First-principles data

Compound & Symmetry & experiment & Theory & Result \\
\hline
Na$_2$AgPO$_4$ & I$\bar{4}$2m, #121 & - & DFT-PBEsol & elastic stiffness c13 50.02 GPa; elastic stiffness c33 86.39 GPa; elastic stiffness c44 24.17 GPa; Poisson's ratio ν$_H$ in the Hill approximation 0.355; longitudinal sound velocity v$_l$ (polycrystalline) 5.011 km/s; polycrystalline transverse sound velocity 2.373 km/s \\
Mg$_2$HgZnS$_4$ & R3m, #160 & - & HISS & elastic stiffness c13 44.75 GPa; elastic stiffness c33 117.8 GPa; elastic stiffness c44 19.86 GPa; Poisson's ratio ν$_H$ in the Hill approximation 0.344 \\
NaSrLaF$_6$ & P3, #143 & - & DFT-PBEsol & elastic stiffness c13 48.81 GPa; elastic stiffness c33 136.0 GPa; elastic stiffness c44 40.29 GPa; Poisson's ratio ν$_H$ in the Hill approximation 0.280 \\
Co$_2$FeAl & I4/mmm, #139 & CoFe0.5Al0.5 (Pm-3m): ordered moment = 2.68 μB (film, 10 nm, for Fe, 300 K, XMCD sum rules) & DFT (r2SCAN) & elastic stiffness c13 152.6 GPa; elastic stiffness c33 303.3 GPa; elastic stiffness c44 163.0 GPa; maximum atom-resolved spin moment 2.946 μ_B; Poisson's ratio ν$_H$ in the Hill approximation 0.254; longitudinal sound velocity v$_l$ (polycrystalline) 7.014 km/s \\
FeRhPd & P4/nmm, #129 & - & DFT-PBEsol & elastic stiffness c13 162.0 GPa; elastic stiffness c33 293.5 GPa; elastic stiffness c44 125.6 GPa; maximum atom-resolved spin moment 2.794 μ_B; Poisson's ratio ν$_H$ in the Hill approximation 0.297; longitudinal sound velocity v$_l$ (polycrystalline) 5.547 km/s \\
Sc$_3$Zr & P4/mmm, #123 & - & DFT-PBEsol & elastic stiffness c13 51.43 GPa; elastic stiffness c33 88.08 GPa; elastic stiffness c44 44.55 GPa; Poisson's ratio ν$_H$ in the Hill approximation 0.291; longitudinal sound velocity v$_l$ (polycrystalline) 5.070 km/s; polycrystalline transverse sound velocity 2.754 km/s \\
ZrInSeS & R3m & - & DFT-PBEsol & elastic stiffness c13 16.62 GPa; elastic stiffness c33 67.66 GPa; elastic stiffness c44 14.64 GPa; Poisson's ratio ν$_H$ in the Hill approximation 0.268; longitudinal sound velocity v$_l$ (polycrystalline) 3.583 km/s; polycrystalline transverse sound velocity 2.017 km/s \\
Zr$_2$Pd$_2$AlSb & I$\bar{4}$2d, #122 & - & DFT-PBEsol & elastic stiffness c13 97.77 GPa; elastic stiffness c33 195.1 GPa; elastic stiffness c44 66.80 GPa; Poisson's ratio ν$_H$ in the Hill approximation 0.304; longitudinal sound velocity v$_l$ (polycrystalline) 5.309 km/s; polycrystalline transverse sound velocity 2.818 km/s \\